{"compound": "rhombohedral ZnNiPt3O8", "space_group": "R-3m", "method": "r2SCAN+U", "shear modulus G [GPa]": 52, "elastic modulus [GPa]": 133}
{"compound": "monoclinic Rb13K4CuC18O18N18", "space_group": "C2", "method": "DFT (r2SCAN)", "density [g/cm3]": 3.05, "energy relative to the most stable decomposition products [meV atom⁻¹]": 20}
{"compound": "hexagonal MgO", "space_group": "P63/mmc", "method": "DFT (r2SCAN)", "average volume per atom [Å³ per atom]": 9.4, "measured": "MgO (Fm-3m): volume 9.44 Å³/atom (diffraction)"}
{"compound": "orthorhombic Bi24V2O41", "space_group": "P222", "method": "DFT (r2SCAN)", "formation enthalpy [eV/atom]": -1.45}
{"compound": "orthorhombic CuAlBr4", "space_group": "Pnma", "method": "r2SCAN+rVV10", "density [g/cm3]": 4.06, "energy relative to the most stable decomposition products [meV atom⁻¹]": 14, "crystal binding energy relative to isolated atoms [eV/atom]": 3.25}
{"compound": "Y5Rh3", "space_group": "P4/mmm", "method": "DFT (r2SCAN)", "net spin moment [Bohr magnetons per atom]": 0.00}
{"compound": "cubic Sc3MgAs4", "space_group": "Pm-3m", "method": "DFT (r2SCAN)", "formation enthalpy [eV/atom]": -1.26}
{"compound": "orthorhombic Ba3OTe2", "space_group": "Pnma", "method": "r2SCAN+rVV10", "density [g/cm3]": 5.18, "energy relative to the most stable decomposition products [meV atom⁻¹]": 42, "crystal binding energy relative to isolated atoms [eV/atom]": 4.76}
{"compound": "Y3Ni7B2", "space_group": "Cmmm", "method": "DFT (r2SCAN)", "density [g/cm3]": 7.18, "crystal binding energy relative to isolated atoms [eV/atom]": 5.15, "electronic density of states at the Fermi level N(E_F) [per eV per atom]": 0.531}
{"compound": "orthorhombic BiSbO2S", "space_group": "Pnma", "method": "r2SCAN+D4", "bulk modulus B [GPa]": 27}
{"compound": "monoclinic Zn4O(AsO4)2", "space_group": "P21/c", "method": "DFT (r2SCAN)", "net spin moment [Bohr magnetons per atom]": 0.00}
{"compound": "orthorhombic Bi2Ni9Se2S6", "space_group": "Pmmm", "method": "DFT (r2SCAN)", "average volume per atom [Å³ per atom]": 15.5}
{"compound": "Co3Ni", "space_group": "Pm-3n", "method": "DFT (r2SCAN)", "net spin moment [Bohr magnetons per atom]": 1.53}
{"compound": "cubic RbK2BiSe3", "space_group": "P213", "method": "G0W0 with spin-orbit coupling", "calculated band-gap energy [eV]": 3.38}
{"compound": "tetragonal AgIn3P2Te2", "space_group": "P-4m2", "system": "(001)-oriented surface", "method": "r2SCAN+rVV10", "electron affinity E_ea calculated with a semilocal XC functional [eV]": 4.30, "ionization potential (semilocal DFT) [eV]": 4.77}
{"compound": "Ca2TeSe", "space_group": "Fd-3m", "method": "r2SCAN+rVV10", "calculated band-gap energy [eV]": 1.93}